Simulation summary

With GGA-PBE, we obtain for intermetallic Nd$_6$Co$_2$Sn (Immm, no. 71) a volume of 27.9 Å³/atom.
Calculations on AuPbAlAs$_2$ (gold lead aluminum arsenide) (Pmmm, no. 47) with PET-OMat-S (machine-learned potential) yield a lowest optical phonon at the zone centre (negative if imaginary) of -68.95 cm⁻¹.
Calculations on intermetallic RuIr$_2$ (Amm2, no. 38) with DFT-LDA yield a density of states within about 0.2 eV of the Fermi level of 0.990 states/eV per atom.
With GW (G0W0@PBEsol), we obtain for lithium hafnate (C2/m, no. 12) (biaxially strained by +1% in the (001) plane) a calculated band gap of 6.24 eV.
With r2SCAN meta-GGA, we obtain for a sheet of TiSeTe a mean distance to the nearest neighbour of 2.645 Å, a height between the outermost atoms of 3.347 Å, a lattice constant a of 3.632 Å and a mean distance from the Ti site to its 6 nearest neighbours of 2.688 Å.
Calculations on BaMgGe (barium magnesium germanide) (F$\bar{4}$3m, no. 216) with vdW-DF-cx yield a shear modulus (Hill average) of 9.18 GPa, a Young's modulus (Hill average) of 25.27 GPa, an elastic constant C11 of 72.08 GPa, an elastic constant C12 of 14.78 GPa, an elastic constant C44 of 3.21 GPa and a Poisson's ratio (Hill average) of 0.376.
With HSE06@PBE, we obtain for orthorhombic perovskite magnesium metagermanate (uniaxial strain ε = +1.5% along [001]) a calculated band gap of 4.57 eV. Experiment gives unstrained MgGeO3 (Pbca) an optical gap of 5.68 eV (polycrystal, 295 K, diffuse reflectance).
Calculations on Ti2Nb3CrN6 (P3m1) (+1% uniaxial strain along [11-20]) with PET-OMat-S (machine-learned potential) yield an energy relative to the unstrained cell of 0.845 meV/atom and a uniaxial stress, positive in tension of 2.625 GPa.
Calculations on Eu$_3$PtPd$_6$B$_2$ (europium platinum palladium boride) (R$\bar{3}$m, no. 166) with PBE+U yield a formation energy of -0.63 eV/atom.
Calculations on delta′-niobium nitride (P6$_3$/mmc, no. 194) (uniaxial strain ε = +2% along [0001]) with GGA-PBE yield a mean transverse strain of -0.395 %.
With optB88-vdW, we obtain for CdSnSSe (R3m) a volume of 24.9 Å³/atom.
With SevenNet-l3i5 (machine-learned potential), we obtain for BaPbTi$_2$O$_6$ (barium lead titanium oxide) (P4/mmm, no. 123) a formation energy of -2.68 eV/atom.
Calculations on antimony tribromide (R$\bar{3}$, no. 148) with PBE+D3(BJ) (remark: without LO-TO splitting) yield a highest zone-center phonon frequency of 197 cm-1.
Calculations on a sheet of TiBr3 (-0.75% uniaxial strain along a shortest lattice vector) with GGA-PBEsol yield a net magnetic moment of 0.25 μB/atom.
Calculations on LaIr$_3$Ge$_2$ (lanthanum iridium germanide) (P6/mmm, no. 191) (uniaxial strain ε = -1.5% along [1$\bar{1}$00]) with MACE-MPA-0 (machine-learned potential) yield a volume of 17.8 Å³/atom.
Calculations on C2 Si1 Ti1 (R3m, no. 160) (uniaxial strain ε = -1.6% along [0001]) with GGA-PBEsol yield a volume of 11.5 Å³/atom.
Calculations on Na2YS2F (Cmmm) with r2SCAN meta-GGA yield a calculated smallest direct gap of 2.211 eV.
Calculations on Ge1 O4 Sn2 Zn1 (Cm, no. 8) with rev-vdW-DF2 yield a volume of 15.2 Å³/atom.
With GGA-PBE, we obtain for Li$_2$ZrWO$_6$ (lithium zirconium tungsten oxide) (R3, no. 146) (remark: doubtful: it includes the strain energy of another functional's geometry) a formation energy of -2.60 eV/atom.
Calculations on a sheet of Se1 Te1 W1 (-1% in-plane biaxial strain) with GGA-PBEsol yield a mean electron effective mass of 0.51 m_e.
Calculations on Ge1 Sb2 Se2 Te2 (R3m, no. 160) with revPBE (remark: doubtful) yield a density of states within about 0.2 eV of the Fermi level of 0.191 states/eV per atom.
With GGA-PBEsol, we obtain for Y$_3$ScO$_6$ (yttrium scandium oxide) (R3, no. 146) (biaxially strained by -0.5% in the (10$\bar{1}$0) plane) a lattice constant a of 5.658 Å, a lattice constant c of 14.61 Å, a density of 5.038 g/cm³, a mean distance to the nearest neighbour of 2.152 Å, a shortest distance from O to its first shell of neighbours of 2.086 Å and a longest distance from O to its first shell of neighbours of 2.343 Å.
With WC, we obtain for ω-tungsten diboride a density of states within about 0.4 eV of the Fermi level of 0.280 states/eV per atom.
Calculations on ordered W$_{0.75}$Mo$_{0.25}$Se$_2$ (Pmm2, no. 25) (uniaxial strain ε = +0.8% along [100]) with rev-vdW-DF2 yield a volume of 20.7 Å³/atom.